First-principles data

* ScCo3C (Pm-3m): r2SCAN+rVV10 cell volume per atom 11.2 Å³/atom
* Ca3SiO5 (I4/mcm): r²SCAN cell volume per atom 12.2 Å³/atom [observed: Ca3SiO5 (Cm): volume = 13.36 Å³/atom (diffraction)]
* Fe3Al4 (I4/mmm): r²SCAN cell volume per atom 12.7 Å³/atom
* Sm3ErO6 (R-3): r²SCAN cell volume per atom 15.8 Å³/atom
* AgSbSO2F6 (P21/c): r²SCAN cell volume per atom 15.3 Å³/atom
* Ce3Pd4Si4 (Immm): r²SCAN cell volume per atom 19.8 Å³/atom
* Y3VCo8 (R3m): r²SCAN cell volume per atom 15.0 Å³/atom
* LuPdAl (P-62m): r²SCAN cell volume per atom 18.9 Å³/atom
* ZrAuAl (Pnma): r²SCAN cell volume per atom 18.5 Å³/atom
* beta-zinc pyrovanadate (C2/m): r²SCAN cell volume per atom 12.1 Å³/atom [observed: volume = 12.71 Å³/atom (diffraction)]
* HfZr2N2 (C2/m): r²SCAN cell volume per atom 14.4 Å³/atom
* La4Ir (I41/amd): PBEsol cell volume per atom 32.9 Å³/atom